Simulation summary

At the PET-OMat-S (machine-learned potential) level, manganese aluminum germanide in Pnma shows an average volume per atom of 13.2 Å³/atom. In experiments on MnAlGe (P4/nmm), the volume is 15.15 Å³/atom (diffraction).
At the HISS+SOC level, In4GaAl3P8 in I-4m2 shows a calculated lowest direct bandgap of 2.470 eV.
According to rev-vdW-DF2, TiGaN2 in R3m (remark: doubtful: it includes the strain energy of another functional's geometry) has a formation energy from the elements of -1.04 eV/atom.
At the r²SCAN level, Al3PdCa2 in R-3m shows a formation energy from the elements of -0.57 eV/atom.
At the r2SCAN+SOC level, PdLaAsF in P4/nmm (remark: doubtful: it includes the strain energy of another functional's geometry) shows a formation energy from the elements of -2.19 eV/atom.
According to HISS, InAg in P2_1/m has an average volume per atom of 21.0 Å³/atom.
According to r²SCAN, BiAg3Te4 in C2/m has a ⟨d⟩ from the Te site to its 6 NNs of 3.049 angstrom.
At the HSE06 level, TiAg2Fr2Te4 in C222 shows a calculated band-gap energy of 1.70 eV.